Simulation summary

HSE06 hybrid DFT run on Au3Ag4In2 (C2/m, monoclinic), (100) face, 8.8 Å film finished: calculated bandgap = 0.00 eV
BEEF-vdW run on MgPtIn (I4mm, tetragonal), (100) face, 15.6 Å film finished: calculated bandgap = 0.00 eV
r²SCAN+D4 run on SrCuSF (P4/nmm), (100) surface, 17.5 Å film finished: calculated bandgap = 1.93 eV [lab value: bulk SrCuSF (P4/nmm): band gap = 3.1 eV]
HSE06 hybrid DFT run on ScAu3 (Pmmn, orthorhombic), (100) face, 4.8 Å film finished: calculated bandgap = 0.00 eV
HSE06 hybrid DFT run on WTi3Mo2C6 (C2/m, monoclinic), (100) face, 13.7 Å film finished: calculated bandgap = 0.00 eV
HISS run on Hf2S3Se (P2_1/m, monoclinic), nanosheet, 2 layers finished: calculated bandgap = 2.01 eV
optPBE-vdW run on C3NH5Br (P-1, triclinic), nanosheet, 1 layer finished: calculated bandgap = 3.69 eV
HISS run on Cu8In (I4/mmm, tetragonal), (100) face, 7.8 Å film finished: calculated bandgap = 0.00 eV
HSE06 hybrid DFT run on Ga2Ge2O7 (C2/c, monoclinic) finished: calculated bandgap = 4.74 eV
HSE06 hybrid DFT run on NiSbAs (Pmn21), (110) surface, 8.9 Å film finished: calculated bandgap = 0.00 eV
DFT (PBEsol) run on SrMg2Sn2 (P4/nmm, tetragonal), (100) face, 9.5 Å film finished: calculated bandgap = 0.00 eV
vdW-DF-cx run on SrTl2O2 (R-3m, rhombohedral), nanosheet, 2 layers finished: calculated bandgap = 1.96 eV
HISS run on TiTaMo2 (P4mm, tetragonal) finished: calculated bandgap = 0.00 eV
HSEsol run on BaSnS3 (Pnma, orthorhombic) finished: calculated bandgap = 1.62 eV
GAM run on Ag2CuSnSe4 (I-4, tetragonal), (100) face, 8.8 Å film finished: calculated bandgap = 0.00 eV
DFT (PBEsol) run on Sr2Ru3O8 (C2/m, monoclinic) finished: calculated bandgap = 0.00 eV
r2SCAN meta-GGA run on TaNbW2 (P4/mmm, tetragonal) finished: calculated bandgap = 0.00 eV
DFT (PBEsol) run on MgCuP (P6_3mc, hexagonal) finished: calculated bandgap = 0.34 eV
HSEsol run on americium(III) oxychloride (AmOCl) (P4/nmm, tetragonal) (remark: doubtful) finished: calculated bandgap = 2.05 eV
SOGGA run on TaSn2PtSe8 (Pm), sheet, 2 layers finished: calculated bandgap = 0.00 eV
HSE06 hybrid DFT run on MnNi3 (I4/mmm, tetragonal), (100) face, 7.0 Å film finished: calculated bandgap = 0.00 eV [lab value: bulk MnNi3 (ordered fcc, Pm-3m): band gap = 0 eV (metallic, no gap)]
HSE12 run on Ga4AlP4As (I-4m2, tetragonal), (100) face, 3.9 Å film finished: calculated bandgap = 2.96 eV
HSE06 hybrid DFT run on IrFe8 (I4/mmm, tetragonal) finished: calculated bandgap = 0.00 eV
HSE12s run on lithium superoxide (LiO2) (Pbca, orthorhombic) finished: calculated bandgap = 2.10 eV